DFT results

DFT (r2SCAN) predicts that NiAgPb₄ (space group P4/mmm) has a DOS within ~0.2 eV of EF of 0.508 states/eV per atom.
DFT-PBEsol predicts that NaHg₂GaTe₄ (space group I4̄2m) has a polycrystalline shear modulus in the Voigt-Reuss-Hill approximation of 7.24 GPa, a polycrystalline Young's modulus (Hill) of 20.24 GPa, a C11 of 45.05 GPa, a C12 of 30.74 GPa, a C13 of 28.83 GPa and a C33 of 35.45 GPa.
rev-vdW-DF2 gives RuAsP (space group Pmn21) (+3% biaxial strain in the (001) plane) a calculated direct band gap of 0.777 eV.
hybrid DFT (HSE06) predicts that CdO (space group P6₃/m) has a calculated band-gap energy of 1.49 eV. When CdO (Fm-3m) is measured, the band gap is 0.8 eV.
MS2 gives ScZrRuPt (space group F4̄3m) ((001) biaxial strain, ε = +2%) a V/N of 17.4 Å^3/atom.
PET-OMat-S (machine-learned potential) predicts that MgPb₂HgTe₄ (space group Pm) has an E_f of -0.39 eV atom⁻¹.
DFT-PBEsol predicts that Ca₃GaAsO₃ (space group P6₃/mmc) (remark: without LO-TO splitting) has a highest Γ-point phonon frequency of 834 cm⁻¹.
DFT (r2SCAN) predicts that In₂AlGaS₄ (space group P1) has an electron effective mass of 0.30 m0.
DFT-PBEsol gives SnSi (space group Amm2) a highest Gamma-point phonon wavenumber of the calculated cell of 432.9 cm⁻¹.
DFT (r2SCAN) gives Nb2Cu (space group I4/mcm) a phonon-induced electrical resistivity parallel to the basal plane at room temperature of 64.94 uOhm cm, a phonon-limited electrical resistivity ρc at room temperature of 64.60 uOhm cm, an electron-phonon interaction constant lambda of 0.531 and a conduction-electron mean free path at room temperature of 2.546 nm.
DFT (LDA) predicts that stannite Cu2CdSnS4 (space group I-42m) (+3.6% uniaxial strain along [100]) has a frequency of the lowest Γ-point optical mode (negative values denote imaginary frequencies) of 57.80 cm⁻¹.
hybrid DFT (HSE06) gives Zr₄In₃ (space group P6/mmm) a bulk elastic modulus of 105 GPa.
GFN1-xTB (tight binding) gives Ga₃AlNAs₃ (space group Pm) ((001) biaxial strain, ε = +0.5%) a frequency of the lowest Γ-point optical mode (negative values denote imaginary frequencies) of 41.63 cm⁻¹.
DFT (LDA) gives MgSO₄ (space group I4̄) a V/N of 16.5 Å^3/atom. Experiment gives MgSO4 (Pnma) a volume of 11.35 Å³/atom (diffraction).
DFT (LDA) predicts that LiTaIrAl (space group F4̄3m) has a V/N of 13.9 Å^3/atom.
HSE12s gives Pt3GeSi2 (space group C222) (remark: doubtful) a DOS within ~0.2 eV of EF of 0.288 states/eV per atom.
DFT (r2SCAN) gives B2 AuMg (space group Pm-3m) a DOS within ~0.4 eV of EF of 0.263 states/eV per atom and a highest Gamma-point phonon wavenumber of the calculated cell of 254.8 cm⁻¹.
DFT (r2SCAN) predicts that B₂AsN (space group P4̄m2) ((001) biaxial strain, ε∥ = +1.5%, ε⊥ = 0) has a frequency of the lowest Γ-point optical mode (negative values denote imaginary frequencies) of 313.2 cm⁻¹.
TPSS gives LuNbO₄ (space group Pban) (remark: doubtful: it includes the strain energy of another functional's geometry) an E_f of -3.19 eV atom⁻¹.
SOGGA gives NbTiSi (space group Fmmm) a V/N of 15.5 Å^3/atom.
DFT (r2SCAN) predicts that CaMgSeS (space group Amm2) ([010] axis strained uniaxially by -3.6%) has a V/N of 23.4 Å^3/atom.
optPBE-vdW gives ZrTi₂Ru (space group P4mm) (remark: without LO-TO splitting) a highest Γ-point phonon frequency of 265 cm⁻¹.
DFT (r2SCAN) gives YSc₂InN₄ (space group Cmmm) ((001) biaxial strain, ε = +0.5%) a strain energy of 0.689 meV per atom and a mean in-plane normal stress in the tension-positive convention of 2.045 GPa.
DFT-PBEsol predicts that Nb₄C₃ (space group I4/mmm) (constrained to the W₄C₃ lattice) has a DOS within ~0.2 eV of EF of 0.400 states/eV per atom.
PET-OMat-S (machine-learned potential) predicts that WRh₂Ni (space group I4/mmm) has a polycrystalline shear modulus in the Voigt-Reuss-Hill approximation of 124.6 GPa, a polycrystalline Young's modulus (Hill) of 323.9 GPa, a C11 of 370.8 GPa, a C12 of 201.2 GPa, a C13 of 220.5 GPa and a C33 of 409.4 GPa.
hybrid DFT (HSE06) gives CrRh4CuGa2 (space group P4/mmm) (at 7.5 GPa) a net magnetization of 0.00 Bohr magnetons per atom.
DFT (r2SCAN) predicts that ScCdNi₄ (space group F4̄3m) has a mass density of 8.242 g/cm³, an average distance from each atom to its closest neighbor of 2.540 Å, a lattice constant a of 6.811 Å and a ⟨d⟩ from the Cd site to its 16 NNs of 2.854 Å.
hybrid DFT (HSE06) gives W₂VB₄ (space group Immm) a bulk elastic modulus of 348 GPa.
DFT (r2SCAN) predicts that CuTlTe₂ (space group I4̄2d) ((001) biaxial strain, ε∥ = -1.5%, ε⊥ = 0) has an average distance from each atom to its closest neighbor of 2.634 Å, a shortest Te–neighbor distance in the first coordination shell of 2.551 Å and a longest Te–neighbour distance in the first coordination sphere of 2.551 Å.
MACE-MPA-0 (machine-learned potential) gives Cd₂SnZn₂Te₅ (space group Imm2) a frequency of the lowest Γ-point optical mode (negative values denote imaginary frequencies) of 14.92 cm⁻¹.
DFT-PBEsol gives Cs₂Ba₂AsSb (space group P4mm) (pressure: 0.5 GPa) a frequency of the lowest Γ-point optical mode (negative values denote imaginary frequencies) of 22.22 cm⁻¹.
DFT-PBEsol gives CsBeAs (space group P4/nmm) a V/N of 25.4 Å^3/atom.